compound & space group & case & functional & atomic volume [Å3/atom] & observed \\
\hline
Al1 Au2 Hf1 & P6$_3$/mmc & - & r2SCAN & 18.2 & - \\
B19 MoIr & - & -2% uniaxial deformation along [001] & r2SCAN & 14.6 & unstrained MoIr (Pmma): volume 14.64 Å³/atom (diffraction) \\
Cu2 In1 O2 Sc1 Te2 & P4mm & - & HSE06 & 17.8 & - \\
O1 Ti6 & Cmmm & - & r2SCAN & 14.9 & O1 Ti6 (P-31m): volume 15.43 Å³/atom (diffraction) \\
RbLaTl2I6 & R3 & - & WC & 47.4 & - \\
ordered Ba$_{1.5}$Sr$_{0.5}$AuO$_2$Br & Cm & - & r2SCAN & 26.1 & - \\
ordered ZnSiP$_{0.5}$As$_{1.5}$ & C2 & - & WC & 21.1 & - \\
Co1 I6 Pb2 & C2/m & - & rVV10 & 39.4 & - \\